Computed values

## NiFe5Cr2 [I4/mmm]
PBEsol results
remark: doubtful
compression modulus: 179 GPa

## Al2RhNiIr2 [P4mm], at 5 GPa
PET-MAD-S 1.6 (machine-learned potential) results
V/N: 12.8 Å^3/atom

## Co3FeSi2 [Cm], Cm order with 38% unlike pairs
PBEsol+DMFT results
largest screened d-shell local moment in the paramagnetic phase: 2.265 μ_B
highest instantaneous on-site magnetic moment of the d electrons: 2.540 μ_B

## trirutile-type Bi2MgO6, +1.5% uniaxial strain along [110]
TM results
energy difference ΔE with respect to the unstrained lattice: 1.817 meV atom⁻¹
uniaxial stress (tension positive): 3.486 GPa

## rhombohedral dibismuth triselenide, -1.5% uniaxial strain along [1-100]
revM11 results
calculated VBM–CBM gap: 5.40 eV
expt.: unstrained Bi2Se3 (trigonal layered, R-3m): band gap 0.2 eV (optical measurement)

## NbW7 [P4/mmm]
WC results
N(E) within ~0.2 eV of E_F: 0.380 states/eV per atom

## MnCuBaSe3 [P2_1/m]
SevenNet-0 (machine-learned potential) results
remark: without LO-TO splitting
maximum zone-center phonon frequency (no LO-TO splitting): 185 cm⁻¹

## ZrNaPO5 [C2/c], +3.6% biaxial strain in the (001) plane
PBEsol results
remark: doubtful
m_h* (harmonic average over directions): 0.863 mₑ

## TaHfF6 [Fm-3m]
PBEsol results
remark: doubtful: a missing or small moment may come from starting with too little spin, or none; without LO-TO splitting
maximum zone-center phonon frequency (no LO-TO splitting): 554 cm⁻¹

## RhLiRb2F6 [Fm-3m]
PBEsol+DMFT results
largest screened d-shell local moment in the paramagnetic phase: 0.015 μ_B
highest instantaneous on-site magnetic moment of the d electrons: 0.790 μ_B

## Pt3Ti3Ge2Si [Imm2]
HLE17 results
calculated VBM–CBM gap: 0.83 eV

## Ag3Hf [P4/nmm]
r2SCAN results
unit cell dimension a: 3.043 Å
lattice parameter c: 16.02 Å
calculated density: 11.24 g/cm³
mean nearest-neighbor separation: 2.917 Å